DFT results

With PBE, we obtain for KScZr2O6 (space group P4/mmm) (remark: doubtful) a hole mass (harmonic mean over directions) of 1.280 m_e.

Calculations on WNbO4 (space group P-6m2) ((0001)-plane biaxial strain: -2%) with PBE+D3(BJ) yield a lattice constant a of 2.834 Å, a lattice constant c of 9.940 Å, a density of 8.182 g/cm³, a mean distance to the nearest neighbour of 2.041 Å, a shortest distance from W to its first shell of neighbours of 2.044 Å and a longest distance from W to its first shell of neighbours of 2.044 Å.

Calculations on ordered Ga0.75In0.25As (space group P-43m) with PBE+D3 yield a volume of 25 Å³ per atom.

With PBEsol, we obtain for PdCoSi4 (space group P4/mmm) (+2.25% biaxial strain in the (001) plane) a strain normal to the (001) plane of -3.099 %.

With MACE-MPA-0 (machine-learned potential), we obtain for Ga2AlN3 (space group Cm) a volume of 11 Å³ per atom.

Calculations on NiPd3 (space group Pm-3m) with PBEsol (remark: without LO-TO splitting) yield a highest zone-center phonon frequency of 253 cm⁻¹.

With RPBE+D3, we obtain for Li2AgF3 (space group P63/mcm) a mean electron effective mass of 0.71 electron masses.

Calculations on pyrite-type palladium disulfide with PBE+D3(BJ) yield a density of states within about 0.4 eV of the Fermi level of 0.563 states/eV per atom and an energy relative to the Pbca structure of 14.66 meV/atom.

With PBE, we obtain for GeSiCSn (space group P3m1) a volume of 18 Å³ per atom.

With PBE, we obtain for TiSiC2 (space group P63mc) (ε_[1-100] = -3%, uniaxial) (remark: without LO-TO splitting) a highest zone-center phonon frequency of 788 cm⁻¹.

Calculations on NiAs-type CrTe (space group P63/mmc) (+1% uniaxial strain along [11-20]) with SCAN yield a density of states within about 0.2 eV of the Fermi level of 0.348 states/eV per atom, a mean Fermi velocity of 4.587 10⁵ m/s, a spin polarisation near the Fermi level of 99.99 % and a largest spin moment on one atom of 3.991 μB. In experiments on unstrained CrTe (NiAs type, P63/mmc), the ordered moment is 2.45 μB (for Cr).

With AM05, we obtain for ordered AlAs0.75P0.25 (space group P3m1) a hole mass (harmonic mean over directions) of 0.306 m_e.

Calculations on MnFeCo3Pd3 (space group Pmmm) with PET-OMat-S (machine-learned potential) yield a bulk modulus of 106 GPa.

With LAK, we obtain for Ti3Co3Ge2Si (space group P-62m) (remark: doubtful: it includes the strain energy of another functional's geometry) a formation energy of -0.5 eV per atom.

With WC, we obtain for SnMoO4F2 (space group Pmmm) (at 4 GPa) a density of states within about 0.2 eV of the Fermi level of 0.234 states/eV per atom.

Calculations on Hf3NbS8 (space group P2/m) (ε_[010] = +3%, uniaxial) with PBE+D3(BJ) yield an energy relative to the unstrained cell of 7.706 meV/atom and a uniaxial stress, positive in tension of 3.941 GPa.

Calculations on ordered AlTe0.5Se0.5 (space group Cm) with LDA (remark: doubtful: it includes the strain energy of another functional's geometry) yield a formation energy of -0.5 eV per atom.

Calculations on Ni2GeSi (space group Pmc21) (+3% biaxial strain in the (001) plane) with PBEsol yield a volume of 13 Å³ per atom.

Calculations on ordered AlP0.5As0.5 (space group F-43m) with SevenNet-l3i5 (machine-learned potential) yield a bulk modulus of 78 GPa.

With PBE+U, we obtain for Eu3Pd7BC (space group P63/mmc) a lattice constant a of 5.640 Å and a lattice constant c of 15.43 Å.

With r2SCAN, we obtain for BSnN2Cl (space group I-4m2) a formation energy of -0.3 eV per atom.

With PBEsol, we obtain for CaCdGeP2 (space group P63mc) (ε_[11-20] = -2%, uniaxial) an energy relative to the unstrained cell of 1.500 meV/atom and a uniaxial stress, positive in tension of -1.141 GPa.

With PET-MAD-S 1.6 (machine-learned potential), we obtain for Li2AgSb (space group Cmcm) a lowest optical phonon at the zone centre (negative if imaginary) of 44.49 cm⁻¹.

With PBEsol, we obtain for Cu2NiSn (space group Amm2) (-1% biaxial strain in the (001) plane) a density of states within about 0.2 eV of the Fermi level of 0.438 states/eV per atom, an energy relative to the unstrained cell of 1.866 meV/atom and a mean in-plane stress, positive in tension of -2.173 GPa.

Calculations on Sr2FeCoO6 (space group P4/mmm) with PBE+U yield a net magnetic moment of 0.6 μB per atom. In experiments on SrFe0.5Co0.5O3 (alloy, Pm-3m), the saturation moment per atom is 0.6 μB.

With PBEsol, we obtain for Fe3Co10Mn (space group P3m1) a formation energy of 0.0 eV per atom.

With mBJ, we obtain for KBiHf2O6 (space group P4/mmm) a calculated band gap of 3.3 eV.

With BLYP, we obtain for ordered Cd0.2Hg0.8S (space group R3m) a volume of 29 Å³ per atom.

With PBE, we obtain for dipalladium silicide (Pd2Si) (space group P63/mmc) (at 3 GPa) a volume of 14 Å³ per atom. Experiment gives Pd2Si (P-62m) at ambient pressure a volume of 13.94 Å³/atom (diffraction).

With PET-OMat-S (machine-learned potential), we obtain for NaAgCl2 (space group R-3m) an energy relative to the P3m1 order of 1.876 meV/atom.

Calculations on Pt2Ni2GeSi3 (space group Pm) with PET-OMat-S (machine-learned potential) yield a lowest optical phonon at the zone centre (negative if imaginary) of 63.71 cm⁻¹.

With PBEsol, we obtain for ordered AlAs0.5Sb0.5 (space group P3m1) an elastic constant C33 of 126.3 GPa, an elastic constant C44 of 25.75 GPa, a Poisson's ratio (Hill average) of 0.276, a Vickers hardness (empirical estimate) of 4.813 GPa, a longitudinal speed of sound in a polycrystal of 5.079 km/s and a transverse speed of sound in a polycrystal of 2.823 km/s.